At the r2SCAN level, the neutral silver self-interstitial in AgFPbSe [#129] (32-atom cell) shows a maximum host-atom displacement of 0.616 Å.
According to DSH, a neutral missing oxygen atom (site 2 of 3) in magnesium zinc oxide Mg4Zn3O7 [#146] (28-atom cell) has a calculated largest spacing between adjacent energy levels near the Fermi level of 4.643 eV and a calculated ε(lowest unoccupied) − ε(highest occupied) of 4.643 eV.
According to HSE06, intermetallic MgScPt (10-10) [#189] (18.4 Å film) has a calculated band gap of 0.00 eV.
At the HSE06 level, the (001) surface plane of vanadium niobium oxide VNbO4 [#13] (7.5 Å film) shows an avg. NN distance rNN of 1.896 Å, an extent of the slab's atomic coordinates along the surface normal of 6.622 Å and a shortest interatomic distance of 1.812 Å.
According to r2SCAN+D3(BJ)-ATM, a neutral copper antisite on the nitrogen site in C2CuNZr4 [#166] (32-atom cell, from the pure elements) has an energy of formation of 5.74 eV.
According to HSE06, the (110) surface of LiTaIrAl [F-43m] (6.5 Å film) has a workfunction of 3.85 eV.
According to PBEsol, Ag2KSbSe4 [#121] has a near-Fermi-level density of states (DOS, window half-width ≈ 0.4 eV) of 0.118 states/eV per atom.
At the r2SCAN+D3(BJ) level, a neutral iridium antisite on the zirconium site in zirconium iridium platinum silicide Zr2IrPt3Si4 [#115] (40-atom cell) shows a near-Fermi-level density of states (DOS, window half-width ≈ 0.4 eV) of 0.287 states/eV per atom.
According to r2SCAN, iron monophosphide [#12] has a mean atomic volume of 11.3 Å3/atom. When FeP (Pna21) is measured, the volume is 11.65 Å³/atom (diffraction).
According to r2SCAN, a tin-for-indium substitution (site 4 of 6) in gold silver indium antimonide Au5Ag2In6Sb2 [#1] (1 in 12) has a cell length a of 4.533 Å, a cell length b of 6.655 Å, a cell parameter along the c axis of 12.41 Å, an average of the 10 shortest interatomic distances from the doping site of 3.136 Å and a volumetric strain based on volume per atom of 0.265 %.
According to vdW-DF, the (100) surface of MgRh2Ni [I-4m2] (3.7 Å film) has a near-Fermi-level density of states (DOS, window half-width ≈ 0.2 eV) of 1.606 states/eV per atom.
At the PET-MAD-S 1.6 (machine-learned potential) level, ZnCd4Se5 [I-4] shows a formation energy per atom of -0.78 eV per atom.